In experiments on CuCrO2 (R-3m), the bulk modulus is 156.7 GPa (powder, high-pressure X-ray diffraction). We ran rVV10 on delafossite copper(I) chromite and found that its bulk modulus B_0 is 153 GPa. Experimentally, V3Si (Pm-3n) has a bulk modulus of 176 GPa (300 K). We ran revPBE on A15 V3Si (Pm-3n) and found that its bulk modulus B_0 is 189 GPa. As measured, Dy (P63/mmc) has a bulk modulus of 40.327 GPa (298 K, isothermal). We ran revPBE on hcp Dy (P63/mmc) and found that its bulk modulus B_0 is 39 GPa. In experiments on CaSi2O5 (C2/c), the bulk modulus is 178.2 GPa (titanite structure, A2/a, isothermal, high-pressure phase, K' fixed at 4, high-pressure X-ray diffraction). When titanite-type CaSi2O5 (C2/c) is calculated with MS2, Reuss's bound, as under hydrostatic pressure, the bulk modulus B_0 is 170 GPa. As measured, CaAl2 (Fd-3m) has a bulk modulus of 47 GPa. We ran PET-OMat, Reuss's bound at 300 K, on a structure that the potential relaxed and DFT didn't on C15 CaAl2 (#227) and found that its bulk modulus B_0 is 50 GPa. Measurements on Mn2SiO4 (Pnma) find a bulk modulus of 129 GPa. When α-dimanganese silicate is calculated with MS2, the bulk modulus B_0 is 129 GPa. Experiment gives CoSi (P213) a bulk modulus of 207 GPa. When B20 cobalt monosilicide is calculated with r2SCAN+rVV10, the bulk modulus B_0 is 251 GPa. Experimentally, ZnWO4 (P2/c) has a bulk modulus of 145 GPa (wolframite). When monoclinic zinc tungsten oxide is calculated with r2SCANh, the bulk modulus B_0 is 164 GPa. In experiments on As2Te3 (C2/m), the bulk modulus is 24 GPa (powder, high-pressure X-ray diffraction). We ran HSE06+D3 on alpha-diarsenic tritelluride and found that its bulk modulus B_0 is 40 GPa. In experiments on Zn (P63/mmc), the bulk modulus is 59.8 GPa (hcp). We ran RPBE on hexagonal close-packed zinc metal and found that its bulk modulus B_0 is 55 GPa. When A15 trichromium silicide is calculated with DFT (PBE), the bulk modulus B_0 is 247 GPa. When cubic barium zirconium oxide is calculated with rVV10, the bulk modulus B_0 is 152 GPa. Experiment gives SnO2 (P42/mnm) a bulk modulus of 205 GPa. We ran DFT (r2SCAN) on rutile tin(IV) oxide (#136) and found that its bulk modulus B_0 is 207 GPa. Experimentally, Al (Fm-3m) has a bulk modulus of 75 GPa (pure, soft). When Al (Fm-3m) is calculated with vdW-DF2, the bulk modulus B_0 is 60 GPa. When jadarite NaLiHSiB3O8 is calculated with HSE06+D3, the bulk modulus B_0 is 57 GPa. Experimentally, LaRu4P12 (Im-3) has a bulk modulus of 172 GPa (powder, high-pressure synchrotron XRD). We ran revPBE on filled skutterudite LaRu4P12 and found that its bulk modulus B_0 is 157 GPa. When BaSO4 (Pnma) is measured, the bulk modulus is 52.9 GPa (orthorhombic, single crystal, 288 K, Reuss value from single-crystal elastic constants). When BaSO4 (Pnma) is calculated with r2SCAN+D4, the bulk modulus B_0 is 61 GPa. Experiment gives As (R-3m) a bulk modulus of 41.2 GPa (single crystal, single-crystal X-ray diffraction in helium at room temperature). When gray arsenic is calculated with DFT (r2SCAN) (remark: it relaxed far from the starting structure), the bulk modulus B_0 is 20 GPa. When CuH (P63mc) is measured, the bulk modulus is 72.5 GPa (298 K, DAC XRD compression). When wurtzite cuprous hydride is calculated with OFR2, the bulk modulus B_0 is 124 GPa. We ran r2SCAN0 on caesium silver bismuth chloride double perovskite (#225) and found that its bulk modulus B_0 is 28 GPa. As measured, NaBH4 (P42/nmc) has a bulk modulus of 22.2 GPa (tetragonal). When tetragonal sodium tetrahydridoborate (#137) is calculated with rVV10, the bulk modulus B_0 is 24 GPa. In the lab, Mg2Ge (Fm-3m) shows a bulk modulus of 54.6 GPa (single crystal, from measured single-crystal elastic constants). When antifluorite Mg2Ge (Fm-3m) is calculated with r2SCANh, the bulk modulus B_0 is 57 GPa. When Gd3Ga5O12 (Ia-3d) is measured, the bulk modulus is 172 GPa (garnet, single crystal, 298 K, from single-crystal stiffnesses). We ran DFT (PBEsol) on Gd3Ga5O12 (Ia-3d) and found that its bulk modulus B_0 is 167 GPa. In experiments on InAs (F-43m), the bulk modulus is 60 GPa (zincblende). When zinc-blende InAs (F-43m) (on the r2SCAN+rVV10 structure) is calculated with RPA, the bulk modulus B_0 is 60 GPa. When Bi (R-3m) is measured, the bulk modulus is 31.5 GPa (I). We ran BLYP, Reuss's bound, as under hydrostatic pressure on rhombohedral elemental bismuth and found that its bulk modulus B_0 is 8 GPa. As measured, SnS2 (P-3m1) has a bulk modulus of 29 GPa (berndtite, single crystal, linear P-V fit to 5 GPa, static compression). When 2H-SnS2 (P-3m1) is calculated with vdW-DF-cx, the bulk modulus B_0 is 33 GPa. When Sb2S3 (Pnma) is measured, the bulk modulus is 26.9 GPa. When stibnite (diantimony trisulfide) is calculated with PBEsol, Reuss's bound, as under hydrostatic pressure, the bulk modulus B_0 is 26 GPa. In experiments on SnTe (Fm-3m), the bulk modulus is 43.5 GPa (cubic, 300 K). We ran SCAN on rock-salt stannous telluride and found that its bulk modulus B_0 is 43 GPa. Experiment gives Fe2SiO4 (Pnma) a bulk modulus of 128 GPa (fayalite, adiabatic). We ran MS2 on fayalite (iron(II) orthosilicate) and found that its bulk modulus B_0 is 187 GPa. In experiments on NiSi (Pnma), the bulk modulus is 165 GPa (powder, 300 K, synchrotron X-ray diffraction in a diamond anvil cell). We ran HSE06+D3 on B31 nickel monosilicide and found that its bulk modulus B_0 is 199 GPa. When KF (Fm-3m) is measured, the bulk modulus is 31.9 GPa (cubic, single crystal, 298 K, derived from single-crystal elastic constants). When cubic potassium fluoride (#225) is calculated with vdW-DF2, the bulk modulus B_0 is 34 GPa. As measured, BN (F-43m) has a bulk modulus of 400 GPa (zinc blende, Brillouin scattering). When c-boron nitride is calculated with vdW-DF-cx, the bulk modulus B_0 is 376 GPa.